{"compound": "cubic MgV₄S₈ (magnesium vanadium sulfide)", "space_group": "F4̄3m, cubic", "method": "DFT-LDA", "magnetization M [μB per atom]": 0.37}
{"compound": "intermetallic Fe₂Pt₂Ni₅", "system": "(100)-oriented slab, film thickness ~12 Å, plane indexed on the ordered lattice", "method": "r²SCAN", "magnetization M [μB per atom]": 1.19}
{"compound": "cubic intermetallic TiMnRuAl", "space_group": "F4̄3m, cubic", "system": "(1 1 0) surface plane, film 8.4 angstroms in thickness", "method": "r²SCAN", "remark": "doubtful", "magnetization M [μB per atom]": 0.69}
{"compound": "orthorhombic intermetallic MnFe₃Co₂", "space_group": "Cmmm, orthorhombic", "system": "(0 1 0) surface plane, film 11.9 angstroms in thickness", "method": "HSEsol", "magnetization M [μB per atom]": 2.66}
{"compound": "orthorhombic CoNiGe (cobalt nickel germanide)", "space_group": "Pmc2₁, orthorhombic", "system": "(1 0 0) surface plane, film 9.4 angstroms in thickness", "method": "HISS", "magnetization M [μB per atom]": 0.64}
{"compound": "Ta4Nb4Cr12Co3Ni", "space_group": "C2/m", "method": "r²SCAN", "magnetization M [μB per atom]": 0.48}
{"compound": "monoclinic intermetallic RuCo₂Ni₂", "space_group": "C2/m, monoclinic", "system": "(1 0 0) surface plane, film 3.6 angstroms in thickness", "method": "HSE", "magnetization M [μB per atom]": 1.65}
{"compound": "orthorhombic intermetallic UAu₂Al₂", "space_group": "Cmme, orthorhombic", "method": "PBEsol+SOC", "remark": "not the ground state", "magnetization M [μB per atom]": 0.38}
{"compound": "hexagonal intermetallic Fe₃Sn", "space_group": "P6₃/mmc, hexagonal", "method": "OFR2", "magnetization M [μB per atom]": 1.72, "observed": "saturation moment per atom 1.7 μB (single crystal, 2 K, SQUID magnetometry)"}
{"compound": "tetragonal intermetallic VFePtPd", "space_group": "I4̄m2, tetragonal", "system": "(1 0 0) surface plane, film 5.6 angstroms in thickness", "method": "r²SCAN+rVV10", "remark": "doubtful", "magnetization M [μB per atom]": 1.19}
{"compound": "orthorhombic intermetallic Nb₂Mn₂FeAl", "space_group": "Cmcm, orthorhombic", "method": "MS1", "magnetization M [μB per atom]": 0.60}
{"compound": "orthorhombic VSnS₄ (vanadium tin sulfide)", "space_group": "Imma, orthorhombic", "method": "TM", "magnetization M [μB per atom]": 0.17}